| compound | symmetry | system | method | remark | result | experimental value |
|---|---|---|---|---|---|---|
| hexagonal InB₂N₃ | P6₃/m | P = 2 GPa | optB88-vdW | - | hole effective mass mh* harmonically averaged over directions 1.612 m_0 | - |
| tetragonal FeCo₂Ir₂ZnGa₂ | P4̄m2 | - | HSE06 | - | density of states within about 0.4 eV of the Fermi energy 0.351 states/eV per atom; spin polarization ratio near the Fermi energy -23.96 %; maximum site-projected spin moment 3.409 Bohr magnetons | - |
| orthorhombic Cr₂Ir intermetallic | Cmcm | (001) plane strained biaxially by -1.5% | GGA-PBEsol | - | calculated band gap 0.00 eV | - |
| rhombohedral ordered In₀.₃₇₅Al₀.₆₂₅Sb₀.₈₇₅As₀.₁₂₅ | R3m | - | PBEsol+D3(BJ) | doubtful: it includes the strain energy of another functional's geometry | formation energy -0.03 eV/atom | - |
| monoclinic ordered TaTe₁.₇₅S₀.₂₅ | Pm | (001) plane strained biaxially by +1.5% | r2SCAN+D3(BJ) | - | density of states within about 0.4 eV of the Fermi energy 0.506 states/eV per atom; strain energy per atom 5.269 meV atom⁻¹; mean biaxial stress (tension positive) 2.110 GPa | - |
| MnLi2SiTe4 | I-42m | - | PET-OMat-S (machine-learned potential) | - | V/N 30.0 Å³ per atom | - |
| monoclinic HfTa₂W₈ intermetallic | C2/m | - | GGA-PBEsol | - | density of states within about 0.4 eV of the Fermi energy 0.511 states/eV per atom | - |
| monoclinic magnesium chromium fluoride MgCrF₅ | C2/c | - | GGA-PBEsol | doubtful | conduction-band effective mass 2.35 m_0 | - |
| Mn5Ni | P63/mmc | - | MACE-MPA-0 (machine-learned potential) | without LO-TO splitting | top zone-centre optical mode 326 cm-1 | - |
| monoclinic ordered Mg₀.₂₅Hg₀.₇₅Se | Pc | uniaxial [001] strain of +2% | BEEF-vdW | - | strain energy per atom 1.299 meV atom⁻¹; axial stress under uniaxial loading (tensile positive) 0.699 GPa | - |
| orthorhombic hydrogen chloride | Pnma | P = 6 GPa | HSEsol | - | calculated direct band gap 6.683 eV; hole effective mass mh* harmonically averaged over directions 0.982 m_0 | - |
| tetragonal ordered In₀.₈₇₅Ga₀.₁₂₅Sb | P4̄m2 | - | SCAN | - | calculated band gap 0.00 eV | - |
| tetragonal lanthanum silver oxide LaAgO | P4/nmm | - | MACE-MPA-0 (machine-learned potential) | - | formation energy -2.10 eV/atom | - |
| orthorhombic TaPd₃Rh₅ intermetallic | Imm2 | - | HSEsol | - | density of states within about 0.2 eV of the Fermi energy 0.729 states/eV per atom | - |
| orthorhombic magnesium germanide | Pnma | - | r²SCAN | - | density ρ 3.384 g/cm³; mean distance to the closest neighbouring atom 2.697 Å; lattice parameter along the a axis 7.045 Å; lattice constant b 4.206 Å; length of lattice vector c 8.033 Å; minimum distance from Mg to any other atom 2.644 Å | Mg2Ge (Fm-3m): density = 3.09 g/cm³ (298 K) |
| cubic Pd₂MnGa intermetallic | Fm3̄m | with the lattice vectors of Co₂MnGa | GGA-PBEsol | - | density of states within about 0.2 eV of the Fermi energy 0.496 states/eV per atom; average Fermi velocity 5.215 10⁵ m/s; spin polarization ratio near the Fermi energy -29.09 %; elastic constant C11 459.9 GPa; elastic constant C12 483.9 GPa; elastic constant C44 211.6 GPa | - |
| monoclinic ruthenium(IV) oxide | C2/m | (001) plane strained biaxially by -0.5% | r²SCAN | - | density of states within about 0.2 eV of the Fermi energy 0.507 states/eV per atom; strain energy per atom 0.452 meV atom⁻¹; mean biaxial stress (tension positive) -1.134 GPa | - |
| CdZn2BiSb | P-3m1 | -1.5% biaxial strain in the (0001) plane | N12 | - | calculated band gap 0.00 eV | - |
| LiGe2P3 | Cm | - | PBEsol+D3(BJ) | doubtful: it includes the strain energy of another functional's geometry | ΔE vs. Imm2 order 65.36 meV atom⁻¹ | - |
| Ru3IrNiAl5 | P4mm | - | r²SCAN | - | elastic constant C33 371.9 GPa; elastic constant C44 125.7 GPa; Poisson's ratio (Hill) 0.265; polycrystalline P-wave velocity 6.536 km/s; vt (polycrystal) 3.695 km/s; elastic Debye temperature θD 520.2 K | - |
| trigonal germanium carbide | P3m1 | - | LDA | - | calculated band gap 0.00 eV | - |
| tetragonal lanthanum cobalt boride LaCo₂B₂ | I4/mmm | - | GGA-PBEsol | - | V/N 12.8 Å³ per atom | - |
| CaAg2GeS3Se | P21 | on the lattice of SrAg2GeS3Se | r²SCAN | - | hole effective mass mh* harmonically averaged over directions 0.429 m_0 | - |
| tetragonal NpOSe | P4/nmm | - | MACE-MPA-0 (machine-learned potential) | - | V/N 17.4 Å³ per atom | volume = 17.31 Å³/atom (100 K, diffraction) |